With SevenNet-l3i5 (machine-learned potential), we obtain for the (111) surface of PtIn2 (Fm-3m) (7.5 Å film) a surface energy per unit area of 0.61 J m⁻².
Calculations on a (0001) slab of alpha-quartz silicon(IV) oxide (10.9 Å film) with DFT (PBEsol) yield a mean nearest-neighbor separation of 1.597 Å, a distance between the top and bottom atomic planes of the slab of 9.989 Å and a minimum nearest-neighbour distance of 1.519 Å.
Calculations on Nb2VCN2 (#139) with DFT (PBEsol) yield a calculated band-gap energy of 0.00 eV.
With DFT-LDA, we obtain for Nb substituting for Hf (site 1 of 3) in Hf3MoN4 (Pmn21) (8.33% Nb) a lattice parameter along the a axis of 5.691 Å, a lattice constant b of 5.954 Å, a lattice parameter c of 5.140 Å, an average distance from the impurity site to the 6 nearest atoms of 2.204 Å and an atomic volume change ΔΩ/Ω_0 of -0.614 %.
Calculations on the (110) surface of B2 FeRh (Pm-3m) (8.4 Å film) with PET-OMat-S (machine-learned potential) yield a surface energy per unit area of 1.92 J m⁻².
Calculations on Ce incorporated on the Ge sublattice (site 3 of 5) in ordered Si0.5Ge2.5N4 (#6) (20% Ce) with r2SCANh yield a calculated widest band gap in the vicinity of the Fermi level of 2.533 eV and a calculated HOMO-LUMO gap of 2.533 eV.
With MACE-MPA-0 (machine-learned potential), we obtain for NaInSi2O6 clinopyroxene a cell volume per atom of 12.1 Å3/atom. In the lab, it shows a volume of 11.59 Å³/atom (diffraction).
With DFT (PBEsol), we obtain for neutral vanadium on the Ti site (site 1 of 2) in Ti3VO8 (#12) (36-atom cell, from the pure elements) a defect formation energy of 2.05 eV.
Calculations on Cu incorporated on the Si sublattice (14-fold site) in ZrTiGe2Si2 (#5) (1 in 12) with DFT (PBEsol) yield an energy of substitution of 1.44 eV.
Calculations on ordered Ge0.5Si0.5O2 (#14) with DFT (PBEsol) yield an electron band mass of 0.36 m_0.
With vdW-DF-cx, we obtain for a 2D sheet of ordered GaTe0.75S0.25 (remark: doubtful) a CBM depth below vacuum of 4.32 eV.
Calculations on Nb incorporated on the Hf sublattice in HfAl (#123) (25% Nb) with DFT (PBEsol) yield a DOS near E_F (about ±0.4 eV) of 0.639 states/eV per atom.
With PBE+D3(BJ), we obtain for Cl substituting for S in LiGaS2 (P-3m1) (1 in 18) (remark: doubtful: it includes the strain energy of another functional's geometry) an energy of substitution of -0.08 eV.
With DFT-LDA, we obtain for Ni incorporated on the Cu sublattice in khatyrkite (Al2Cu) (1 in 8) a DOS near E_F (about ±0.4 eV) of 0.356 states/eV per atom.
Calculations on Ru2PtNi (#8) with DFT (r2SCAN) yield a calculated band-gap energy of 0.00 eV.
Calculations on a neutral Zn vacancy in LaTh3Zn2 (Fmm2) (24-atom cell) with DFT (r2SCAN) yield a DOS near E_F (about ±0.4 eV) of 1.116 states/eV per atom.